Calculated properties

HSE06@PBE run on Hf2GeSiO8 (No. 82) finished: calculated energy band gap = 6.57 eV
GGA-PBEsol run on Mg2Ni3P (No. 166), +0.5% uniaxial deformation along [0001] finished: calculated energy band gap = 0.00 eV
GW (G0W0 from PBE) run on ZnSnO2 (No. 99) finished: calculated energy band gap = 2.18 eV
PW91 run on LiCu2 (No. 139) finished: calculated energy band gap = 0.00 eV
GGA-PBEsol run on AlTaO4 (No. 60), (001) plane strained biaxially by +1%, remaining dimensions unchanged finished: calculated energy band gap = 3.23 eV
r2SCAN meta-GGA run on HgZnS2 (No. 8) finished: calculated energy band gap = 0.87 eV
BLYP run on Pb2SnNbO6 (No. 123) finished: calculated energy band gap = 0.00 eV
HSE06@PBE run on GaBP2 (No. 160) finished: calculated energy band gap = 1.20 eV
r2SCAN meta-GGA run on La3NbO7 (No. 63), -2.4% (001) biaxial strain finished: calculated energy band gap = 3.19 eV; vs experimental value: unstrained La3NbO7 (phase not stated): band gap = 3.9 eV (powder)
mBJ run on Zr2GeSiO8 (No. 82) finished: calculated energy band gap = 5.12 eV
HSE06 hybrid DFT run on GeC (No. 166) finished: calculated energy band gap = 1.57 eV
GGA-PBEsol run on InCu7O4 (No. 12), (100) plane strained biaxially by -3%, remaining dimensions unchanged finished: calculated energy band gap = 0.00 eV
HSE06 hybrid DFT run on WMoSeSTe2 (No. 156), uniaxial [11-20] strain of +1.6%, laterally clamped finished: calculated energy band gap = 0.90 eV
r2SCAN+rVV10 run on HfPt2Se6 (No. 164) finished: calculated energy band gap = 0.00 eV
rSCAN run on RbKPtI6 (No. 216) finished: calculated energy band gap = 0.41 eV
TPSS run on Pt3IrGeSi3 (No. 6), P = 16 GPa finished: calculated energy band gap = 0.00 eV
GW (G0W0 from PBE) run on ScAlN2 (No. 156) finished: calculated energy band gap = 4.08 eV
GGA-PBE run on SnGeSe2, sheet, +1% uniaxial strain along a shortest lattice vector (remark: doubtful: the k-points may have missed a band edge, or a crossing of bands) finished: calculated energy band gap = 1.14 eV
r2SCAN+SOC run on BaZrS3 (No. 194) finished: calculated energy band gap = 0.26 eV; vs experimental value: BaZrS3 (distorted perovskite, Pnma): band gap = 1.83 eV (powder, diffuse reflectance and transmittance)
HSE06@PBE run on cubic perovskite KZnF3, uniaxial [001] strain of +2%, laterally clamped finished: calculated energy band gap = 6.17 eV
rev-vdW-DF2 run on CrTaS4 (No. 187), +3% (0001) biaxial strain finished: calculated energy band gap = 0.00 eV
DFT-LDA run on VBO3 (No. 167), at the lattice parameters of CrBO3 finished: calculated energy band gap = 0.00 eV
GGA-PBEsol run on PdCdSi (No. 69), P = 1.5 GPa finished: calculated energy band gap = 0.00 eV
HSE06 hybrid DFT run on Zn2NI (No. 156) finished: calculated energy band gap = 1.26 eV